{"formula": "CrRh", "sg": "P4/mmm", "xc": "DFT-PBE", "maximum magnetic moment on an individual atom [Bohr magnetons]": 1.93, "saturation magnetic polarisation J_s [T]": 0.00, "abs((N_↑ − N_↓)/(N_↑ + N_↓)) at E_F [%]": 0.0, "energy gain of the FM state over the most stable alternative spin configuration [meV per magnetic atom]": -79}
{"formula": "EuRhSi", "sg": "P4/nmm", "xc": "DFT-PBE", "maximum magnetic moment on an individual atom [Bohr magnetons]": 6.75, "saturation magnetic polarisation J_s [T]": 0.00, "abs((N_↑ − N_↓)/(N_↑ + N_↓)) at E_F [%]": 0.0, "energy gain of the FM state over the most stable alternative spin configuration [meV per magnetic atom]": -3}
{"formula": "FeO", "sg": "C2/c", "xc": "r²SCAN+U", "maximum magnetic moment on an individual atom [Bohr magnetons]": 3.39, "saturation magnetic polarisation J_s [T]": 0.00, "energy gain of the FM state over the most stable alternative spin configuration [meV per magnetic atom]": -54, "measured": "FeO (Fm-3m): ordered moment 4.03 μB (for Fe, for the composition Fe₀.₉₉O, at 8 K, by neutron diffraction, on a powder)"}
{"formula": "Ba₂ScReO₆", "sg": "Fm-3m", "xc": "DFT-PBE", "maximum magnetic moment on an individual atom [Bohr magnetons]": 0.70, "saturation magnetic polarisation J_s [T]": 0.00, "abs((N_↑ − N_↓)/(N_↑ + N_↓)) at E_F [%]": 0.0, "energy gain of the FM state over the most stable alternative spin configuration [meV per magnetic atom]": -60, "measured": "ordered moment 0.52 μB (powder, for Re, 6 K, elastic neutron scattering)"}
{"formula": "K3MnAs2", "sg": "Ibam", "xc": "DFT-r2SCAN", "maximum magnetic moment on an individual atom [Bohr magnetons]": 3.91, "saturation magnetic polarisation J_s [T]": 0.24, "abs((N_↑ − N_↓)/(N_↑ + N_↓)) at E_F [%]": 100, "energy gain of the FM state over the most stable alternative spin configuration [meV per magnetic atom]": 28}
{"formula": "LiNi₂O₄", "sg": "Imma", "xc": "r²SCAN+U", "maximum magnetic moment on an individual atom [Bohr magnetons]": 0.95, "saturation magnetic polarisation J_s [T]": 0.18, "energy gain of the FM state over the most stable alternative spin configuration [meV per magnetic atom]": 3}
{"formula": "RuP₂O₇", "sg": "P2₁", "xc": "DFT-r2SCAN", "maximum magnetic moment on an individual atom [Bohr magnetons]": 1.13, "saturation magnetic polarisation J_s [T]": 0.00, "energy gain of the FM state over the most stable alternative spin configuration [meV per magnetic atom]": -16}
{"formula": "RbVNiAs2", "sg": "P4/nmm", "xc": "DFT-r2SCAN", "maximum magnetic moment on an individual atom [Bohr magnetons]": 1.33, "saturation magnetic polarisation J_s [T]": 0.00, "abs((N_↑ − N_↓)/(N_↑ + N_↓)) at E_F [%]": 0.0, "energy gain of the FM state over the most stable alternative spin configuration [meV per magnetic atom]": -68}
{"formula": "Cs₂AgFeF₆", "sg": "Fm-3m", "xc": "DFT-HSE06", "maximum magnetic moment on an individual atom [Bohr magnetons]": 4.12, "saturation magnetic polarisation J_s [T]": 0.00, "energy gain of the FM state over the most stable alternative spin configuration [meV per magnetic atom]": -2}
{"formula": "Mn₂Fe₂O₅", "sg": "Cmcm", "xc": "DFT-r2SCAN", "maximum magnetic moment on an individual atom [Bohr magnetons]": 3.99, "saturation magnetic polarisation J_s [T]": 0.00, "abs((N_↑ − N_↓)/(N_↑ + N_↓)) at E_F [%]": 100, "energy gain of the FM state over the most stable alternative spin configuration [meV per magnetic atom]": -132}
{"formula": "KFe₂Se₃", "sg": "Cmcm", "xc": "r²SCAN+rVV10", "maximum magnetic moment on an individual atom [Bohr magnetons]": 3.16, "saturation magnetic polarisation J_s [T]": 0.00, "energy gain of the FM state over the most stable alternative spin configuration [meV per magnetic atom]": -483, "measured": "ordered moment 2.1 μB (for Fe, 5 K, neutron powder diffraction)"}
{"formula": "CrVS₃", "sg": "R-3", "xc": "r²SCAN+rVV10", "maximum magnetic moment on an individual atom [Bohr magnetons]": 2.65, "saturation magnetic polarisation J_s [T]": 0.00, "energy gain of the FM state over the most stable alternative spin configuration [meV per magnetic atom]": -12}